compound; symmetry; observed; method; result
orthorhombic CaTiO3; Pnma; a = 5.437 Å (powder XRD, on the paper's own axes); DFT-HSE06; "lattice constant a 5.435 Å; lattice constant b 7.610 Å; lattice constant c 5.354 Å"
Ba₄GaGe₇; P6̄m2; -; MACE-MPA-0 (machine-learned potential); "shear modulus (Hill average) 13.86 GPa; Young's modulus (Hill average) 37.27 GPa; highest zone-centre vibration of the computed cell 158.5 cm⁻¹; Poisson's ratio (Hill average) 0.345"
ZrS₂I₂; C2/m; -; HISS+SOC; "calculated smallest direct gap 2.509 eV; hole mass (harmonic mean over directions) 0.873 m_e"
LaYZn2In2; P-3m1; -; DFT-r2SCAN; density of states within about 0.2 eV of the Fermi level 0.521 states/eV per atom